Computed values

Q: What does PBEsol give for a 2D sheet of Nb1 S4 W1?
A: The WF is 5.95 eV.

Task: estimate the AM05 result for Ba2SrTi3O9 (Amm2).
Answer: calculated minimum vertical band gap 2.304 eV

Q: What does PBEsol give for HfTi2NiSi4 (Pm) (at 10 GPa) (remark: doubtful)?
A: The distance from titanium to the furthest atom in its first coordination sphere is 2.818 Å.

Task: estimate the PBEsol result for beta-germanium nitride (remark: without LO-TO splitting).
Answer: highest phonon wavenumber at q = 0 (without LO–TO splitting) 890 cm-1
In experiments on Ge3N4 (Fd-3m), the highest zone-centre phonon is 854 cm⁻¹ (polycrystal, Raman).

Q: What does PBE give for GaP (gallium phosphide) (F-43m) (in the GaAs lattice)?
A: The average nearest-neighbor distance ⟨dNN⟩ is 2.490 Å and the avg. NN distance at the P site (4 neighbors) is 2.490 Å.

Q: What does Buckingham (force field) give for rutile titanium dioxide (under uniaxial strain of +2% in the [100] direction)?
A: The cell volume per atom is 10.2 A^3/atom.
Experimentally, unstrained TiO2 (P42/mnm) has a volume of 10.40 Å³/atom (diffraction).

Task: estimate the PBEsol result for Ba2 O6 Sc1 Ta1 (Pmm2).
Answer: cell volume per atom 13.8 A^3/atom

Q: What does PET-OMAD-S (machine-learned potential) give for Mo2GaC MAX phase?
A: The ΔEf is -0.19 eV atom⁻¹.

Task: estimate the PET-OMat-S (machine-learned potential) result for Mo1 N2 O2 Ti1 (C2/m) (-1% (010) biaxial strain).
Answer: energy relative to the unstrained structure 2.254 meV/atom and average in-plane stress (tensile positive) -2.940 GPa

Q: What does HSE06@PBE give for F6 Li1 Mo1 Rb2 (Fm-3m)?
A: The magnetic moment per atom is 0.30 μB/atom.

Q: What does PBE give for Bi1 Cu1 F4 (R-3m) (10 GPa) (remark: doubtful)?
A: The hole effective mass mh* harmonically averaged over directions is 5.529 m₀.

Q: What does PET-MAD-S 1.6 (machine-learned potential) give for La2Pd3IrSi4 (P4mm)?
A: The lowest q = 0 optical phonon frequency ν_opt (minus sign if imaginary) is 69.75 cm-1.

Q: What does PBEsol give for YScAl2O6 (R3)?
A: The ΔEf is -3.29 eV atom⁻¹.

Task: estimate the PBEsol result for Mg5 Se6 Zn1 (C2/m).
Answer: avg. NN distance at the Se site (6 neighbors) 2.711 Å

Task: estimate the HSE06 result for Al1 As2 B1 (P-4m2).
Answer: calculated minimum vertical band gap 1.483 eV

Task: estimate the PBE result for Hf2 N4 Ti1 Zr1 (Cm) (+3% (010) biaxial strain).
Answer: density of states within about 0.2 eV of the Fermi energy 0.359 states/eV per atom, energy relative to the unstrained structure 30.22 meV/atom and average in-plane stress (tensile positive) 13.73 GPa